We ran r2SCAN+rVV10 on C49 ZrSi2 and found that its density is 4.90 g/cm3, its energy above the convex hull of competing phases is -15 meV atom⁻¹, its cohesive energy (E_coh) is 5.89 eV atom⁻¹ and its DOS at EF is 0.21 per eV per atom. When it is measured, the density is 4880 kg/m³ (orthorhombic).

We ran r2SCAN+rVV10 on Ti2O3(CNO)2 in Cm, No. 8 and found that its E_f is -1.29 eV atom⁻¹.

We ran r2SCAN on Nb2O5 in P4_12_12, No. 92 and found that its E_f is -2.88 eV atom⁻¹. Experimentally, Nb2O5 (phase not stated) has a formation enthalpy of -1905 kJ/mol (298 K).

When Cs2CrCl6 in I4/mmm, No. 139 (kelvin: 600) is calculated with PBEsol+DMFT on the frontier bands at 600 K, paramagnetic, the calculated electronic gap of the paramagnetic phase from dynamical mean-field theory applied to the frontier bands is 3.0 eV, the long-lived local moment along one axis from paramagnetic DMFT on the frontier bands is 2 μB and the instantaneous on-site magnetic moment along a single axis from dynamical mean-field theory applied to the frontier bands is 2 μB.

When NaHfS2 in R-3m, No. 166 is calculated with r2SCAN+rVV10, the lowest plasma energy Ep over electric-field directions is 1.46 eV, the solar absorptance αs (flat surface) is 56 %, the Q_LSP (−ε′/ε″) at 633 nm is 0.00 and the reflectance (633 nm) is 27 %.

We ran r2SCAN+rVV10 on Sc2CI2 in R-3m and found that its volume is 23.2 Å3/atom.

We ran r2SCAN+rVV10 on CaNBr in C2/m, No. 12 and found that its net magnetization is 0.00 μ_B/atom.

When Ba2SrI6 in P-62m, No. 189 is calculated with r2SCAN+rVV10 (remark: without LO-TO splitting), the highest optical phonon frequency at Γ is 119 cm^-1.

When Li2SrZrF8 in I-4, No. 82 is calculated with r2SCAN, the net magnetization is 0.00 μ_B/atom.

When β-TeO3 is calculated with r2SCAN+rVV10, the minimum optical vibrational frequency is 227 cm^-1, the maximum phonon frequency ω_max at Γ (with NAC) is 878 cm^-1 and the combined spectral width of the hyperbolic regions is 214 cm^-1.

We ran r2SCAN on D022 VPt3 in I4/mmm and found that its site magnetic moment (max.) is 1.36 μB, its saturation magnetization is 0.00 T, its abs(P(EF)) is 0.0 % and its lowest energy among non-FM spin configurations, referenced to FM is -21 meV per magnetic atom. Experiment gives it a saturation moment per atom of 0.025 μB (4.2 K, high-field magnetization to 150 kOe). Experiment gives VPt3 (phase not stated) an ordered moment of 1 μB (for V, 1.7 K, atomically ordered).

We ran r2SCAN+rVV10 on BaIn2Te4 in I-4, No. 82 and found that its E_f is -0.90 eV atom⁻¹.

We ran r2SCAN on PbBeGeO4 in I-4, No. 82 and found that its volume is 13.6 Å3/atom.

We ran HSE06 on CaPbTi2O6 in R3, No. 146 and found that its calculated band gap is 3.53 eV.

When ordered Cd0.5Zn0.5SiSb2 in I-4, No. 82 is calculated with r2SCAN+rVV10, the volume is 28.5 Å3/atom.

We ran HSE06 on Ti2CuAl in P4/mmm, No. 123 and found that its E_f is -0.25 eV atom⁻¹.

When Na3TcO2N2 in C2 is calculated with r2SCAN+rVV10, the E_f is -1.08 eV atom⁻¹.

We ran HSE06 on Cd3SCl4 in R3m, No. 160 and found that its calculated min. direct gap is 2.97 eV.

We ran HSE06 on SnHPO3 in Cc, No. 9 and found that its calculated min. direct gap is 4.64 eV.

We ran r2SCAN on Li3IBr2 in P-3m1, No. 164 and found that its net magnetization is 0.00 μ_B/atom.

When PaRh2P2 in P-3m1, No. 164 is calculated with r2SCAN, the E_f is -1.11 eV atom⁻¹.

We ran HSE06 on double perovskite Sr2LuSbO6 in P2_1/c, No. 14 and found that its net magnetization is 0.00 μ_B/atom.

When YSeF in P-6m2 is calculated with HSE06, the calculated min. direct gap is 2.30 eV, the density is 5.69 g/cm3 and the energy above the convex hull of competing phases is 42 meV atom⁻¹.

When CuRh2Se4 in Fd-3m, No. 227 is calculated with r2SCAN, the Fermi velocity vF is 1.79 10⁵ m/s.